DFT results

## VTaCSe2 (P3m1), under biaxial strain of +0.75% in the (11-20) plane
OFR2 results
density of states within about 0.2 eV of the Fermi level: 0.236 states/eV per atom

## NbCoMo4 (Cmm2), on the lattice of NbWMo4
DFT-HSE06 results
density of states within about 0.2 eV of the Fermi level: 0.498 states/eV per atom
spin polarisation near the Fermi level: -0.73 %
largest spin moment on one atom: 2.205 μB

## Ta2Mo3 intermetallic (I4/mmm)
DFT-HSE06 results
density of states within about 0.2 eV of the Fermi level: 0.439 states/eV per atom

## ScBC (P63/mmc)
TASK results
density of states within about 0.2 eV of the Fermi level: 0.114 states/eV per atom

## SnSi4C (Imm2)
DFT (LDA) results
density of states within about 0.2 eV of the Fermi level: 0.241 states/eV per atom

## niobium nickel silicide (NbNi2Si2) (I4/mmm)
DFT-r2SCAN results
density of states within about 0.2 eV of the Fermi level: 0.536 states/eV per atom

## δ′-niobium(III) nitride, uniaxially strained by +1.6% along [0001]
BEEF-vdW results
density of states within about 0.2 eV of the Fermi level: 0.208 states/eV per atom
mean Fermi velocity: 3.961 10⁵ m/s
Drude plasma energy (mean over directions): 2.881 eV
Drude plasma energy (in the basal plane): 2.701 eV
Drude plasma energy (along c): 3.209 eV
resistivity times mean free path, ρλ (mean over directions): 25.98 10⁻¹⁶ Ω m²
observed: NbN (Fm-3m): plasma energy = 8.89 eV (film, Drude-Lorentz fit to a published dielectric function), plasma energy = 10.6 eV (film, ellipsometry), plasma energy = 9.15 eV (film, Drude-Lorentz fit to a published dielectric function)

## V3MoRu2 (P4/mmm)
WC results
density of states within about 0.2 eV of the Fermi level: 0.980 states/eV per atom

## yttrium silver silicide (YAg2Si2) (I4/mmm)
DFT-r2SCAN results
density of states within about 0.2 eV of the Fermi level: 0.195 states/eV per atom

## Cu2Ga3 intermetallic (P-3m1), lattice fixed to that of Cu2Al3
r2SCAN-L results
density of states within about 0.2 eV of the Fermi level: 0.354 states/eV per atom

## Sr2MgZn intermetallic (P4/mmm), strained +1.12% in shear between [100] and [001]
HISS results
density of states within about 0.2 eV of the Fermi level: 0.680 states/eV per atom
mean Fermi velocity: 4.431 10⁵ m/s
energy relative to the unstrained cell: 0.288 meV/atom
shear stress: 0.248 GPa

## trigonal BaSi2 (P-3m1)
rMS-RPBEl results
density of states within about 0.2 eV of the Fermi level: 0.271 states/eV per atom
mean Fermi velocity: 5.628 10⁵ m/s

## Sc2ZrZn intermetallic (P4/mmm)
DFT-r2SCAN results
density of states within about 0.2 eV of the Fermi level: 0.986 states/eV per atom

## BaN2 (C2/c)
DFT-r2SCAN results
density of states within about 0.2 eV of the Fermi level: 0.473 states/eV per atom

## Hf5Au (P4/mmm)
DFT-r2SCAN results
density of states within about 0.2 eV of the Fermi level: 0.959 states/eV per atom

## Sc3Te2Se (P-3m1), -4.5% uniaxial strain along [0001]
DFT-HSE06 results
density of states within about 0.2 eV of the Fermi level: 0.529 states/eV per atom
energy relative to the unstrained cell: 9.403 meV/atom
uniaxial stress, positive in tension: -2.942 GPa